{"compound": "TlLiCl4", "space_group": "C2/m", "method": "MACE-MPA-0+D3(BJ) (machine-learned potential)", "volume per atom [Å3/atom]": 24.4}
{"compound": "Ga12NiFe3", "space_group": "Amm2", "method": "DFT-PBEsol", "volume per atom [Å3/atom]": 15.4}
{"compound": "Al2AsSb", "space_group": "P3m1", "method": "PET-OMat-S+D3(BJ) (machine-learned potential)", "volume per atom [Å3/atom]": 25.9}
{"compound": "NbHf3VC5", "space_group": "Imm2", "method": "DFT-r2SCAN", "volume per atom [Å3/atom]": 11.5}
{"compound": "Si2GeSn", "space_group": "P2/m", "method": "DFT-r2SCAN", "volume per atom [Å3/atom]": 24.2}
{"compound": "U2SbN2", "space_group": "P-3m1", "method": "DFT-PBEsol", "volume per atom [Å3/atom]": 18.0, "lab value": "U2SbN2 (I4/mmm): volume = 18.70 Å³/atom (diffraction)"}
{"compound": "CsGeTaS5", "space_group": "P-1", "method": "DFT-HSE06", "volume per atom [Å3/atom]": 28.9}
{"compound": "ZnAg4Cu2O8", "space_group": "I4/mmm", "method": "DFT-PBEsol", "volume per atom [Å3/atom]": 14.1}
{"compound": "Hf4SeSTe6", "space_group": "P3m1", "method": "rev-vdW-DF2", "volume per atom [Å3/atom]": 29.0}
{"compound": "Bi2AuRb2Cs3", "space_group": "R-3m", "method": "DFT-PBEsol", "volume per atom [Å3/atom]": 43.5}
{"compound": "Mg4CaGe3", "space_group": "P4/mmm", "method": "PET-OMAD-S (machine-learned potential)", "volume per atom [Å3/atom]": 21.7}
{"compound": "NbInS2", "space_group": "P-6m2", "method": "DFT-r2SCAN", "volume per atom [Å3/atom]": 20.9}
{"compound": "Tl6Ni", "space_group": "P4/mmm", "method": "vdW-DF3-opt2", "volume per atom [Å3/atom]": 26.5}
{"compound": "Ta2RuRhGaAl", "space_group": "Amm2", "method": "BEEF-vdW", "volume per atom [Å3/atom]": 15.5}
{"compound": "Zn2SiF8", "space_group": "C2/m", "method": "DFT-r2SCAN", "volume per atom [Å3/atom]": 10.8}
{"compound": "ZrSHCl", "space_group": "R3m", "method": "PET-OMat-S+D3(BJ) (machine-learned potential)", "volume per atom [Å3/atom]": 16.6}
{"compound": "PdCo3Ti4", "space_group": "R-3m", "method": "MACE-MPA-0 (machine-learned potential)", "volume per atom [Å3/atom]": 14.0}
{"compound": "Cd3PbSe2TeS", "space_group": "Fmm2", "method": "DFT-r2SCAN", "volume per atom [Å3/atom]": 31.8}
{"compound": "ZrHfSi2Bi2", "space_group": "P4mm", "method": "DFT-PBEsol", "volume per atom [Å3/atom]": 20.8}
{"compound": "ZnCo2Sc3", "space_group": "P4/mmm", "method": "DFT-PBEsol", "volume per atom [Å3/atom]": 15.7}
{"compound": "Al5AuIrLa", "space_group": "Imm2", "method": "PET-OMAD-S (machine-learned potential)", "volume per atom [Å3/atom]": 18.5}
{"compound": "Ni8BC3", "space_group": "P422", "method": "PET-OMat-S (machine-learned potential)", "volume per atom [Å3/atom]": 8.7}
{"compound": "GaIn2P2Sb", "space_group": "Cm", "method": "DFT-PBEsol", "volume per atom [Å3/atom]": 26.2}
{"compound": "AuBa2", "space_group": "I4/mcm", "method": "PET-MAD-S 1.6 (machine-learned potential)", "volume per atom [Å3/atom]": 40.8}